Calculated properties

When ZnYAl4 [Immm] is calculated with WC, the electronic density of states near the Fermi level (within about 0.2 eV) is 0.343 states/eV per atom. When K2NiF4-type dicalcium silicate (+2.4% [110] uniaxial strain) is calculated with HSE06 hybrid DFT, the calculated energy gap is 6.17 eV. When Pt5SiAs [P4/mmm] is calculated with HSEsol (remark: doubtful: the cell is unstable against strain in DFT), the elastic modulus C11 is 250.1 GPa, the elastic modulus C12 is 292.7 GPa, the elastic modulus C13 is 201.0 GPa, the elastic modulus C33 is 310.5 GPa and the elastic modulus C44 is 2.54 GPa. When ordered Sn0.5Ge0.5S [Pm] is calculated with rev-vdW-DF2 (remark: without LO-TO splitting), the highest-frequency Γ mode without LO–TO splitting is 266 cm⁻¹. We ran rev-vdW-DF2 on ordered Hg0.75Zn0.25Te [Amm2] and found that its average volume per atom is 34.0 Å^3/atom. We ran AFQMC on cubic potassium zinc fluoride (at p = 20 GPa) and found that its bulk modulus is 167 GPa. Experiment gives KZnF3 (perovskite, Pm-3m) at ambient pressure a bulk modulus of 79.97 GPa (295 K, adiabatic, ultrasonic pulse). When Cu2ZnBr4 [P-42m] is calculated with PBEsol+D3(BJ)-ATM (remark: doubtful), the ε_s is 7.0. We ran DFT (PBEsol) on NbW3 [P4/mmm] and found that its average volume per atom is 16.1 Å^3/atom. When Hf3TiC2N2 [P-6m2] is calculated with r2SCAN meta-GGA, the ρ(300 K) is 45.5 micro-ohm cm. When rock-salt tantalum carbide [Fm-3m] (+1.5% [111] uniaxial strain) is calculated with LAK, the electronic density of states near the Fermi level (within about 0.2 eV) is 0.300 states/eV per atom, the mean Fermi velocity ⟨v_F⟩ is 10.04 10⁵ m/s, the strain-induced change in total energy is 3.461 meV per atom and the uniaxial stress (tension positive) is 6.706 GPa. When Hf4NiSi [I422] is calculated with r2SCAN meta-GGA, the electronic density of states near the Fermi level (within about 0.2 eV) is 1.022 states/eV per atom, the Drude plasma energy ħω_p averaged over directions is 3.081 eV, the intraband plasma frequency ω_p (E ∥ ab) is 2.798 eV, the intraband plasma frequency ω_p (E ∥ c) is 3.580 eV, the mean ρ_0 × λ over crystal directions is 15.15 10⁻¹⁶ Ω m² and the ρλ perpendicular to the c-axis is 16.18 10⁻¹⁶ Ω m². When SrBi2O4 [C2/m] (+1% uniaxial strain along [001]) is calculated with rVV10 (remark: without LO-TO splitting), the highest-frequency Γ mode without LO–TO splitting is 628 cm⁻¹. We ran DFT (PBEsol) on Hf3Pt3Ge2C [I-4m2] (in the unit cell of Ti3Pt3Ge2C) and found that its frequency of the lowest Γ-point optical mode (negative values denote imaginary frequencies) is 42.85 cm⁻¹. When wolframite-type nickel molybdate (-1.2% [100] uniaxial strain) is calculated with HSE06 hybrid DFT (remark: not the ground state; without LO-TO splitting), the highest-frequency Γ mode without LO–TO splitting is 903 cm⁻¹. As measured, unstrained NiMoO4 (P2/c) has a highest zone-centre phonon of 852 cm⁻¹ (polycrystal, 295 K, Raman spectroscopy). We ran SCAN0 on Sc2InAl3N6 [P-3m1] (+1.6% (0001) biaxial strain, out-of-plane dimension fixed) and found that its calculated lowest direct bandgap is 4.367 eV, its strain-induced change in total energy is 9.511 meV per atom and its ⟨σ_∥⟩ (tension positive) is 9.817 GPa. When zinc hexafluorostannate (ZnSnF6) [R-3] (+3% (0001) biaxial strain, out-of-plane dimension fixed) is calculated with DFT (PBEsol), the ε_s is 6.2.